Within HSE06, InAlO3 (space group R3m) (at 3 GPa) is found to have a theoretical smallest direct gap of 4.278 eV.
mercury(II) selenide (space group Pmmn, no. 59) was studied in r2SCAN, where its theoretical smallest direct gap equals 0.198 eV. When HgSe (F-43m) is measured, the band gap is 0.0 eV (zero-gap material).
Within DD-RSH-CAM, Rb2MgSnSe4 (space group I-4, no. 82) is found to have a theoretical smallest direct gap of 3.567 eV.
Within LAK, Al5PSb4 (space group R3m, no. 160) (at 3 GPa) is found to have a theoretical smallest direct gap of 0.853 eV.
Cu3Sc3SeS5 (space group P31m, no. 157) (on the lattice of Cu3Al3SeS5) was studied in HSE06, where its theoretical smallest direct gap equals 1.030 eV.
Within LDA, NaCa2AsO (space group P4/mmm, no. 123) is found to have a theoretical smallest direct gap of 0.812 eV.
Within PBEsol, titanium(IV) oxide (space group Pmmn, no. 59) is found to have a theoretical smallest direct gap of 3.070 eV. Experiment gives TiO2 (anatase, I41/amd) a smallest direct gap of 3.5 eV.
Within HSE06, Ag2HgSiSe4 (space group Pmn21, no. 31) (on the lattice of Ag2HgSiS4) is found to have a theoretical smallest direct gap of 1.444 eV.
RbK3Zn2As2H2 (space group Pm, no. 6) (-3.6% uniaxial strain along [001], other dimensions held) was studied in LDA, where its theoretical smallest direct gap equals 1.816 eV.
Within HSE06, high-pressure hexagonal dilithium carbonate is found to have a theoretical smallest direct gap of 6.345 eV. Experimentally, Li2CO3 (C2/c) has an optical gap of 7.5 eV (roughly, between 7.1 and 7.6 eV by the onset's assumed shape, at 295 K, by reflection electron energy loss spectroscopy).
Within HISS, InAl3P4 (space group P3m1, no. 156) (+4.5% shear strain between [0001] and [1-100]) is found to have a theoretical smallest direct gap of 2.841 eV.
Bi4Te4SeS (space group P2/m, no. 10) was studied in HSE06+D3(BJ), where its theoretical smallest direct gap equals 0.440 eV.
SnGeSeTe (space group R3m, no. 160) (at 0.5 GPa) was studied in PBEsol, where its theoretical smallest direct gap equals 0.210 eV.
NaLi2P (space group Fm-3m, no. 225) was studied in QSGW, where its theoretical smallest direct gap equals 4.104 eV.
Within HSE06, LaSeO3F (space group P-1, no. 2) (-1.5% uniaxial strain along [001]) is found to have a theoretical smallest direct gap of 5.762 eV.
Rb2TaSBr5 (space group I4mm, no. 107) was studied in OFR2, where its theoretical smallest direct gap equals 1.749 eV.
ZrSnO4 (space group I41md, no. 109) was studied in MS1, where its theoretical smallest direct gap equals 2.783 eV.
BaMg2O3 (space group Immm) (-2.25% biaxial strain in the (010) plane) was studied in HSEsol, where its theoretical smallest direct gap equals 4.950 eV.
Within LDA, Mg2PbS3 (space group P-3m1, no. 164) (+2% biaxial strain in the (0001) plane) is found to have a theoretical smallest direct gap of 1.623 eV.
beta-gallia (+1% uniaxial strain along [010]) was studied in GW (G0W0 from r2SCAN), where its theoretical smallest direct gap equals 4.521 eV. In experiments on unstrained Ga2O3 (β, C2/m), the smallest direct gap is 4.9 eV (ARPES).
Within TASK, GaAl2NP2 (space group P3m1, no. 156) (+0.5% biaxial strain in the (0001) plane) is found to have a theoretical smallest direct gap of 1.464 eV.
Pb2Cd2S3Se (space group R-3m, no. 166) (+2.4% shear strain between [1-100] and [0001]) was studied in DSH+SOC, where its theoretical smallest direct gap equals 1.069 eV.
Within GW (G0W0 from PBE), LiCdSeI (space group R3m, no. 160) (on the lattice of LiHgSeI) is found to have a theoretical smallest direct gap of 2.392 eV.
antifluorite dilithium oxide (+2.4% uniaxial strain along [110], other dimensions held) was studied in PBEsol+D3, where its theoretical smallest direct gap equals 5.234 eV.
Within DD-RSH-CAM, CsLaS2 (space group R-3m, no. 166) is found to have a theoretical smallest direct gap of 4.149 eV.
Al6PAs4Sb (space group P3m1, no. 156) was studied in HSE06, where its theoretical smallest direct gap equals 1.288 eV and its hole mass (harmonic mean over directions) equals 0.291 m_e.
Rb2NaInI4 (space group P2/m, no. 10) was studied in r2SCAN+D3(BJ)-ATM, where its theoretical smallest direct gap equals 3.237 eV.
Within HSE06+D3(BJ), HfZrSnSe6 (space group P312, no. 149) (-1.5% biaxial strain in the (0001) plane, other dimensions held) is found to have a theoretical smallest direct gap of 0.639 eV, a mean in-plane stress, positive in tension of -2.338 GPa and an energy relative to the unstrained cell of 5.439 meV/atom.
Within optB88-vdW, AuIn4AlTe8 (space group P-42m, no. 111) is found to have a theoretical smallest direct gap of 0.163 eV.
Within MS-PBEl, BaBiAsO6 (space group P312, no. 149) is found to have a theoretical smallest direct gap of 1.925 eV.
strontium magnesium tetrafluoride (space group I41/a, no. 88) was studied in HISS, where its theoretical smallest direct gap equals 10.25 eV.
Within r2SCAN+D3(BJ), Hf2ZrS4Se2 (space group P3m1) is found to have a theoretical smallest direct gap of 1.554 eV.